Simulation summary

Q: What does mBEEF give for BeMgO2 (Pmc2_1, #26)?
A: The enthalpy of mixing ΔH_mix from the P63mc end members BeO and MgO is 81.75 meV atom⁻¹.

Q: What does PET-OMat-S (machine-learned potential) give for beta-elemental tin (+1.5% uniaxial strain along [110])?
A: The cell volume per atom is 28.6 A^3/atom.
In experiments on unstrained Sn (I41/amd), the volume is 27.05 Å³/atom (diffraction).

Task: estimate the r2SCAN result for MgIr3 (Cmmm, #65).
Answer: bulk resistivity at room temperature 16.0 μΩ-cm

Task: estimate the r2SCAN+D3(BJ) result for V2HfC2 (Immm, #71).
Answer: D(E) averaged from about 0.4 eV below to about 0.4 eV above EF 0.356 states/eV per atom

Q: What does MACE-MPA-0 (machine-learned potential) give for ordered Hf0.5Zr0.5SnS4 (I-4m2, #119) (remark: doubtful: the cell is unstable against strain in DFT)?
A: The stiffness matrix element C44 is 27.41 GPa, the VRH Poisson's ratio is 0.357, the polycrystalline longitudinal sound velocity is 4.912 km s⁻¹, the aggregate shear-wave velocity VS is 2.317 km s⁻¹ and the Debye temperature derived from elastic moduli is 270.1 K.

Task: estimate the r2SCAN+rVV10 result for Hg3S2Se (C2/c, #15).
Answer: cell volume per atom 25.2 A^3/atom

Q: What does r2SCAN give for TiBiO3 (R-3c, #167) (remark: without LO-TO splitting)?
A: The maximum zone-center phonon frequency (no LO-TO splitting) is 630 cm^-1.

Q: What does optB88-vdW give for NaLi2MoF6 (R-3) (-1.5% uniaxial strain along [0001])?
A: The net magnetic moment μ is 0.30 μ_B/atom.

Task: estimate the HSE06 result for LaYSc2Au4Ga4 (C2/m).
Answer: cell volume per atom 20.4 A^3/atom

Task: estimate the PBEsol result for Ni5Nb (F-43m, #216) (at 4 GPa).
Answer: cell volume per atom 11.3 A^3/atom

Task: estimate the LDA result for Ca4Ba3O7 (Immm, #71).
Answer: mh* (harmonic average over directions) 0.889 m0

Task: estimate the r2SCAN result for ordered Mo1.5W0.5N (Pmm2, #25) (+2% uniaxial strain along [001], other dimensions held).
Answer: lowest zone-centre optic mode frequency (negative when imaginary) 122.5 cm^-1

Q: What does MACE-MPA-0 (machine-learned potential) give for Hf2OSe (R3m, #160)?
A: The arithmetic mean of the Voigt and Reuss shear moduli is 50.75 GPa, the E_Hill is 138.0 GPa, the stiffness matrix element C11 is 271.2 GPa, the stiffness matrix element C12 is 124.7 GPa, the stiffness matrix element C13 is 138.6 GPa and the stiffness matrix element C33 is 168.3 GPa.

Task: estimate the LDA result for Sn2AlCuO6 (R3, #146).
Answer: cell volume per atom 10.6 A^3/atom

Task: estimate the PBEsol result for TiPbF6 (Fm-3m, #225) (-1.5% uniaxial strain along [001]).
Answer: low-frequency dielectric constant 13.1

Task: estimate the GAM result for Zn2La2PSbO2 (P4mm, #99) (+1.5% uniaxial strain along [100]).
Answer: E(ε) − E(0) 1.347 meV atom⁻¹ and axial stress under uniaxial loading (tensile positive) 1.684 GPa

Q: What does PBEsol give for HfZrMo2 (Fm-3m)?
A: The average band velocity magnitude at EF is 4.456 10⁵ m/s, the arithmetic mean of the Voigt and Reuss shear moduli is 28.65 GPa, the E_Hill is 81.29 GPa, the stiffness matrix element C11 is 226.2 GPa, the stiffness matrix element C12 is 137.2 GPa and the stiffness matrix element C44 is 21.18 GPa.

Q: What does r2SCAN give for HgCd5Se2Te4 (C2, #5)?
A: The electron effective mass m* is 0.07 m0.

Task: estimate the MACE-MPA-0 (machine-learned potential) result for CuRu2W (Cmcm, #63) (remark: without LO-TO splitting).
Answer: maximum zone-center phonon frequency (no LO-TO splitting) 235 cm^-1

Task: estimate the HISS result for Ba2C2Te (C2/m, #12).
Answer: lowest zone-centre optic mode frequency (negative when imaginary) 70.08 cm^-1

Q: What does PET-OMat-S (machine-learned potential) give for AlAgSiSe4 (I-4, #82) (remark: without LO-TO splitting)?
A: The maximum zone-center phonon frequency (no LO-TO splitting) is 396 cm^-1.

Q: What does AM05 give for Al3BP3Sb (P3m1, #156)?
A: The E_f is -0.05 eV atom⁻¹.

Task: estimate the r2SCAN+rVV10 result for h-BN (P63/mmc).
Answer: a 2.501 Å, calculated density 2.333 g/cm3, mean distance to the closest neighbouring atom 1.444 Å, distance from boron to the closest atom in its first coordination shell 1.444 Å and largest B–ligand distance in the first coordination shell 1.444 Å
Experimentally, BN (P63/mmc) has a = 2.504, c = 6.66 Å and a density of 2.28 g/cm³ (hexagonal, theoretical (X-ray) density).

Task: estimate the HSE06 result for B-type gadolinium(III) oxide.
Answer: calculated E_gap 5.06 eV
Experiment gives Gd2O3 (C2/m) an optical gap of 5.1 eV (roughly, at an unstated temperature, by electron energy-loss spectroscopy, on a thinned polycrystal).

Q: What does MACE-MPA-0 (machine-learned potential) give for Sn2Ni3Cu2 (R-3m, #166)?
A: The incompressibility is 112 GPa.

Task: estimate the PBEsol result for Fr2NbOF5 (I4mm) (-4.5% uniaxial strain along [100]).
Answer: calculated lowest direct band-gap energy E_dir 4.538 eV

Q: What does PBEsol give for ordered Mg0.25Hg0.5Zn0.25Te (P3m1, #156)?
A: The incompressibility is 41 GPa.

Task: estimate the DD-r2SCANH result for LiClF2 (P63/mmc).
Answer: calculated E_gap 5.93 eV

Q: What does HSE12s give for MgIn2SnN4 (I-42m)?
A: The cell volume per atom is 14.5 A^3/atom.

Task: estimate the N12-SX result for Be2ZnHgS4 (P-42m).
Answer: calculated E_gap 3.03 eV

Task: estimate the MS-PBEl result for ordered InP0.2As0.4Sb0.4 (C2/m, #12) (+6.75% shear strain between [001] and [010]).
Answer: D(E) averaged from about 0.2 eV below to about 0.2 eV above EF 0.478 states/eV per atom

Task: estimate the LDA result for cotunnite (lead dichloride) (Pnma, #62) (at 8 GPa).
Answer: cell volume per atom 21.1 A^3/atom
In experiments on PbCl2 (Pnma) at ambient pressure, the volume is 25.91 Å³/atom (diffraction).